## MgCd₂Zn₃O₆ (No. 8), at p = 15 GPa
HSE06@PBE results
calculated VBM–CBM gap: 2.26 eV

## CaHf₂O₅ (No. 63), -0.75% (001) biaxial strain
DFT-LDA results
elastic strain energy: 1.719 meV/atom
average in-plane normal stress (+ tensile, − compressive): -2.435 GPa

## MgZnGeO4 (Imma), -2% uniaxial strain along [100]
rigid-ion Morse (force field) results
elastic strain energy: 3.695 meV/atom
uniaxial stress (tension positive): -5.797 GPa

## ScZn₃C₂ (No. 191), same cell size and shape as LaZn₃C₂
DFT (PBE) results
average nearest-neighbor distance: 2.419 angstrom
average nearest-neighbor distance at the 20-coordinate Sc site: 3.176 angstrom

## RbKCu₂O₄ (No. 38), +1.6% (001) biaxial strain
DFT (PBEsol) results
cell parameter a: 5.514 angstrom
lattice parameter b: 4.751 angstrom
c lattice constant: 11.46 angstrom
mass density: 3.490 g/cm^3
average nearest-neighbor distance: 2.049 angstrom
minimum distance from Rb to its nearest neighbors: 2.728 angstrom

## HfSSe (No. 156)
GW (G₀W₀@PBE) results
calculated VBM–CBM gap: 1.28 eV

## W₂Mo₂STe₇ (No. 6), +1% [100] uniaxial strain
rev-vdW-DF2 results
direction-averaged hole mass m_h (harmonic mean): 2.056 mₑ
elastic strain energy: 0.910 meV/atom
uniaxial stress (tension positive): 1.233 GPa

## Y2Ti2O3S3 (P-4m2), at 2.5 GPa
DFT (PBEsol) results
volume per atom: 16.2 A^3/atom

## In₂AlNSb₂ (No. 156)
rSCAN results
calculated VBM–CBM gap: 0.00 eV

## ZrO₂ (No. 137), at p = 7.5 GPa
DFT (PBEsol) results
frequency of the lowest Γ-point optical mode (negative values denote imaginary frequencies): 148.7 1/cm
mean clamped-ion dielectric constant: 5.639
directionally averaged long-wavelength refractive index: 2.375
Δn (n_e − n_o): -0.096
observed: ZrO2 (phase not stated) at ambient pressure: size of the birefringence 0.07; ZrO2 (tetragonal, P42/nmc): refractive index 2.05 (film, visible region, approximate); ZrO2 (tetragonal, P42/nmc) at ambient pressure: electronic permittivity 4.9 (orientation average)

## Mg₃Cu₂O₄Cl₂ (No. 139), at p = 3 GPa
DFT (PBEsol) results
near-Fermi-level density of states (DOS, window half-width ≈ 0.4 eV): 0.147 states/eV per atom

## GaP (R-3m)
GFN1-xTB (tight binding) results
elastic stiffness constant C44: 33.73 GPa
Poisson's ratio ν_H in the Hill approximation: 0.269
theoretical Vickers hardness (H_v, empirical model): 4.914 GPa
polycrystalline longitudinal elastic wave velocity v_l: 5.389 km/s
transverse acoustic velocity v_T in polycrystalline form: 3.028 km/s
elastic Debye temperature θ_D: 349.9 K
observed: GaP (F-43m): Poisson's ratio 0.31 (single crystal), Knoop hardness 9.45 GPa (25 g load, varies by ±1550 MPa with indenter orientation), longitudinal speed of sound 6.32 km/s (298 K), transverse speed of sound 3.75 km/s; GaP (zincblende, F-43m): Debye temperature 460 K (0 K)

## W₃ReTe₈ (No. 187), at p = 4.5 GPa
rVV10 results
calculated VBM–CBM gap: 0.00 eV

## hexagonal La2O3 (P-3m1), +0.75% uniaxial strain along [1-100]
DFT (PBEsol) results
calculated minimum direct band gap: 3.871 eV
observed: La2O3 (C-form, Ia-3): optical gap 5.6 eV (film, onset of strong absorption, UV absorption edge)

## Rb2SnI6 (Fm-3m)
r2SCAN meta-GGA results
cell parameter a: 11.70 angstrom
mass density: 4.354 g/cm^3
average nearest-neighbor distance: 3.157 angstrom
observed: a = 11.6 Å (K2PtCl6 type)

## γ′-Fe₄C
DFT (PBEsol) results
near-Fermi-level density of states (DOS, window half-width ≈ 0.2 eV): 1.015 states/eV per atom
electron spin polarization in an energy window around E_F: -73.44 %
largest local magnetic moment (spin contribution): 3.000 Bohr magnetons

## TiCoNiAl (No. 99)
DFT (PBE) results
near-Fermi-level density of states (DOS, window half-width ≈ 0.2 eV): 0.799 states/eV per atom
average band velocity magnitude at E_F: 2.616 10⁵ m/s
electron spin polarization in an energy window around E_F: 9.05 %
largest local magnetic moment (spin contribution): 0.698 Bohr magnetons
direction-averaged ω_p: 3.864 eV
basal-plane Drude plasma energy ħω_p: 3.940 eV

## TiWRu₂ (No. 123), -1.5% (001) biaxial strain
DFT (PBE) results
calculated VBM–CBM gap: 0.00 eV

## In₈P₆AsSb (No. 8)
DFT (PBE) results
formation energy from the elements: -0.20 eV atom⁻¹

## Hf₃TiO₈ (No. 221)
r²SCAN+rVV10 results
volume per atom: 10.3 A^3/atom

## RbLaTa2O7 (P4/mmm), +2% biaxial strain in the (110) plane
DFT (PBEsol) results
calculated VBM–CBM gap: 2.16 eV
observed: unstrained RbLaTa2O7 (P4/mmm): band gap 3.88 eV (powder, diffuse reflectance)

## diopside (CaMgSi2O6) (C2/c), -1% biaxial strain in the (001) plane
HSE06@PBE results
calculated VBM–CBM gap: 7.35 eV

## InGa₂BN₄ (No. 156)
DFT (PBE) results
calculated VBM–CBM gap: 1.07 eV

## Fe₁₃Ni₃ (No. 123)
DFT (PBEsol) results
net magnetization: 2.12 μB/atom